{"formula": "RbLi2SbBr6", "sg": "R-3, no. 148", "case": "biaxially strained by +0.8% in the (0001) plane", "xc": "mBEEF", "calculated VBM–CBM gap [eV]": 3.34}
{"formula": "LaScGa2", "sg": "P4/mmm", "case": "-0.5% uniaxial strain along [001]", "xc": "r²SCAN", "cell volume per atom [Å3/atom]": 22.4}
{"formula": "MgCdHg2S4", "sg": "Cm, no. 8", "xc": "r²SCAN", "lowest Γ-point phonon frequency excluding acoustic modes (imaginary reported as negative) [cm^-1]": 23.40}
{"formula": "2H-tungsten diselenide", "case": "+1% [11-20] uniaxial strain", "xc": "GFN1-xTB (tight binding)", "cell volume per atom [Å3/atom]": 19.0, "lab value": "unstrained WSe2 (P63/mmc): volume = 20.15 Å³/atom (diffraction)"}
{"formula": "YBaCuFeO5", "sg": "P4mm, no. 99", "case": "+2% [001] uniaxial strain", "xc": "HSE", "remark": "not the ground state; doubtful", "calculated VBM–CBM gap [eV]": 0.98}
{"formula": "V2MoMn", "sg": "F-43m, no. 216", "xc": "HSE", "remark": "without LO-TO splitting", "highest optical phonon frequency at Γ [cm^-1]": 327}
{"formula": "La3CoSn", "sg": "Pm-3m, no. 221", "case": "biaxially strained by +1.6% in the (111) plane", "xc": "r²SCAN+rVV10", "DOS near E_F (about ±0.2 eV) [states/eV per atom]": 0.690}
{"formula": "Ti3NbMoGa3", "sg": "P4mm, no. 99", "xc": "GGA-PBEsol", "cell volume per atom [Å3/atom]": 15.7}
{"formula": "TiZr2", "sg": "P6/mmm, no. 191", "xc": "r²SCAN", "remark": "without LO-TO splitting", "highest optical phonon frequency at Γ [cm^-1]": 183}
{"formula": "arsenic trifluoride (AsF3)", "sg": "Pna21, no. 33", "case": "at 3 GPa", "xc": "DFT-LDA", "calculated VBM–CBM gap [eV]": 4.92}
{"formula": "PdCuSbO", "sg": "P4/nmm", "xc": "WC", "DOS near E_F (about ±0.2 eV) [states/eV per atom]": 0.541}
{"formula": "PbSi3CGe3", "sg": "Pmm2, no. 25", "case": "biaxially strained by +3.6% in the (100) plane", "xc": "GFN1-xTB (tight binding)", "lowest Γ-point phonon frequency excluding acoustic modes (imaginary reported as negative) [cm^-1]": 59.93}
{"formula": "Al4SbAs3", "sg": "Pm-3m, no. 221", "xc": "HSE", "remark": "doubtful: the cell and its end members may not have kept one structure", "mixing enthalpy with respect to Fm-3m AlAs and Fm-3m AlSb [meV/atom]": 56.09}
{"formula": "Li2Tl2STeSe2", "sg": "P1, no. 1", "xc": "HSEsol", "orientationally averaged effective hole mass (harmonic average) [m₀]": 0.362, "Voigt–Reuss–Hill shear modulus [GPa]": 13.87, "polycrystalline Young's modulus (Hill) [GPa]": 36.43, "highest Gamma-point phonon wavenumber of the calculated cell [cm^-1]": 375.4, "mixing enthalpy with respect to C2 Li2Tl2STe3 and C2 Li2Tl2SSe3 [meV/atom]": 3.853, "ν (Hill average)": 0.313}
{"formula": "Ga3AlAsSb3", "sg": "Cm, no. 8", "xc": "GGA-PBEsol", "formation enthalpy [eV atom⁻¹]": -0.16}
{"formula": "Li2ScBiTe4", "sg": "P2/m, no. 10", "xc": "GGA-PBEsol", "remark": "doubtful", "static dielectric constant κ": 39.0}